Simulation summary

| Crystal | Symmetry | Case | expt. | Functional | Remark | Result |
|---|---|---|---|---|---|---|
| demicheleite-(Cl) (bismuth sulfide chloride) | - | uniaxial strain ∥ [010]: -1.5% | - | PBE+D3(BJ) | - | average electron effective mass 0.74 m_e |
| cubic tin(IV) nitride | I-43d | - | Sn3N4 (γ, spinel, Fd-3m): band gap 1.55 eV | LDA | - | theoretical bandgap 0.20 eV |
| monoclinic hafnium zirconate | Pc | - | - | GW (G0W0 from PBE) | - | theoretical direct gap Eg,dir 5.729 eV |
| monoclinic AgCu2Ge | Pm | ε = -4.5% along [010], all other strain components zero | - | r2SCAN | doubtful | elastic strain energy 18.41 meV per atom |
| Cs2CaZnBr6 | Fm-3m | - | - | PBE+D3 | - | average electron effective mass 0.31 m_e |
| orthorhombic InGaSTe | Fmmm | under an applied pressure of 2 GPa | - | r2SCAN | doubtful: the k-mesh, or the interpolation on it, may be too coarse | length of lattice vector a 6.873 Å; b 10.74 Å; unit-cell parameter c 11.27 Å; D_calc 5.494 g/cm3; mean nearest-neighbour (NN) spacing 2.762 Å; shortest Ga–neighbor distance in the first coordination shell 3.264 Å |
| Mg2SiO4 | Fd-3m | +2% uniaxial strain along [001] | unstrained Mg2SiO4 (Fd-3m): volume 9.36 Å³/atom (diffraction) | PBEsol | - | atomic volume 9.5 A^3/atom |
| tetragonal tellurium(II) bromide | P4_2/mnm | - | - | HSE06@PBE | - | theoretical bandgap 1.55 eV |
| monoclinic HfZrNiP | Pm | - | - | PBE | - | D(E) averaged from about 0.2 eV below to about 0.2 eV above EF 0.684 states/eV per atom |
| cubic PbSrHfNbO6 | F-43m | - | - | LAK | - | theoretical bandgap 0.00 eV |
| Bi4S3Se3 | - | sheet | - | PBEsol | - | E_vac − E_VBM 6.17 eV |
| SnS | P63/mmc | - | SnS (Pnma): formation enthalpy -100 kJ/mol, or -0.518 eV/atom (298 K) | rev-vdW-DF2 | - | E_form -0.48 eV atom⁻¹ |
| rhombohedral AlBSb2 | R3m | - | - | PBEsol | - | E_form 0.34 eV atom⁻¹ |
| trigonal TaNbC2 | P3m1 | - | - | PBE | - | E_form -0.47 eV atom⁻¹ |
| orthorhombic Fe2Co2PtNi3 | Pmm2 | - | - | SevenNet-0 (machine-learned potential) | - | E_form -0.02 eV atom⁻¹ |
| rhombohedral Li2NiCo3O8 | R3m | under an applied pressure of 1.5 GPa | - | PBE | - | D(E) averaged from about 0.4 eV below to about 0.4 eV above EF 0.570 states/eV per atom; spin polarization near the Fermi level 19.06 %; max. atomic spin moment ms 1.507 Bohr magnetons |
| Bi2Te2Se | - | sheet | - | PBE | - | electron affinity 4.60 eV |
| TiReS2Te2 | P3m1 | - | - | PBEsol | - | D(E) averaged from about 0.2 eV below to about 0.2 eV above EF 0.766 states/eV per atom |
| monoclinic Hf3ZrCN3 | Pm | - | - | PET-OMAD-S (machine-learned potential) | - | lowest zone-centre optic mode frequency (negative when imaginary) 124.2 1/cm |
| orthorhombic MnFeCo2Ni4 | Pmm2 | uniaxial strain ∥ [001]: +3.6% | - | MEAM (force field) | - | atomic volume 11.4 A^3/atom |
| MgZnPI | - | nanosheet, uniaxially strained in-plane by +2%, normal to a shortest lattice vector | - | PBE+D3(BJ) | doubtful | electron affinity 2.17 eV |
| CsCl-type AuLu | - | - | - | PBEsol | - | D(E) averaged from about 0.2 eV below to about 0.2 eV above EF 0.465 states/eV per atom; Fermi velocity averaged over the Fermi surface 7.367 10⁵ m/s; arithmetic mean of the Voigt and Reuss shear moduli 40.31 GPa; VRH Young's modulus 107.6 GPa; C11 152.8 GPa; C12 86.41 GPa |
| orthorhombic hafnium titanate | P2_12_12 | biaxially strained by -3% in the (001) plane | HfTiO4 (orthorhombic, Pbcn): optical gap 3.42 eV (film, annealed, indirect allowed transition, XPS Hf:Ti 0.38:0.62, optical absorption) | PBEsol | - | theoretical bandgap 2.71 eV |
| orthorhombic Co5Cu3 | Fmm2 | biaxially strained by -0.5% in the (010) plane | - | LDA | - | D(E) averaged from about 0.2 eV below to about 0.2 eV above EF 1.032 states/eV per atom; spin polarization near the Fermi level -65.14 %; max. atomic spin moment ms 1.475 Bohr magnetons |
| tetragonal Al2AsSb | P-4m2 | - | - | LDA | - | B0 65 GPa |
| B2 NiMn | Pm-3m | under an applied pressure of 10 GPa | - | MEAM (force field) | without LO-TO splitting | top zone-centre optical mode 340 1/cm |
| tetragonal BaZnAsF | P4/nmm | - | - | SevenNet-l3i5+D3(BJ) (machine-learned potential) | - | E_form -1.93 eV atom⁻¹ |
| NiWMo2 | Cmm2 | -0.8% uniaxial strain along [100] | - | PBEsol | - | theoretical bandgap 0.00 eV |
| tetragonal Cs2PbSnBr6 | P4/mmm | P4/mmm-ordered, unlike-pair fraction 67% | - | PBEsol | - | atomic volume 39.5 A^3/atom |
| vacancy-ordered double perovskite cesium hexachlorostannate(IV) | Fm-3m | - | volume 30.77 Å³/atom (diffraction) | PET-OMat-S (machine-learned potential) | - | atomic volume 34.6 A^3/atom |
| tetragonal SnHg3S4 | P4/mmm | - | - | LDA | - | atomic volume 20.5 A^3/atom |
| Nb2CuAl | Pmmm | - | - | PBEsol | - | atomic volume 15.4 A^3/atom |